Simulation summary

MVS predicts that the (110) surface of YbPb (P4/mmm) (12.5 Å film) has a vacuum work function of 3.4 eV. PBEsol predicts that the (001) surface of triclinic IrTe2 (P-1) (8.5 Å film) has a vacuum work function of 4.9 eV. In the lab, IrTe2 (P-3m1) shows a work function of 5.3 eV (single crystal, (001) face, 298 K, photoemission secondary-electron edge). HISS predicts that the (100) surface plane of LaIrRhAs2 (P4/nmm) (6.5 Å slab) has a vacuum work function of 4.0 eV. r2SCAN+SOC predicts that the (001) surface plane of CaIrInGa2Al (Pmma) (21.3 Å slab) has a vacuum work function of 3.2 eV. r2SCAN gives the (11-20) surface plane of ordered Hf0.5Ti1.5CN (R3m) (6.1 Å slab) a vacuum work function of 3.4 eV. r2SCAN predicts that the (11-20) surface of Hf2AsP (R3m) (5.5 Å film) has a vacuum work function of 4.2 eV. HSE06 predicts that the (10-10) surface of Pd6InBi2 (P-62m) (13.0 Å film) has a vacuum work function of 4.3 eV. r2SCAN gives a (10-10) film of HfAgZn (about 13 Å thick (on the ordered crystal's own axes), with Au for the outermost Ag) a vacuum work function of 4.2 eV. EV93 gives the (11-20) surface of V4AuAlC2 (P-6m2) (5.8 Å film) a vacuum work function of 3.6 eV. PBEsol gives the (110) surface plane of NiAsO4 (I41md) (13.2 Å slab) a vacuum work function of 7.0 eV. MS-PBEl gives the (001) surface plane of Ti6C2N (P42/mnm) (9.2 Å slab) a vacuum work function of 3.0 eV. LDA gives the (11-20) surface of Ag3Cu2Al3 (R3m) (5.7 Å film) a vacuum work function of 4.5 eV.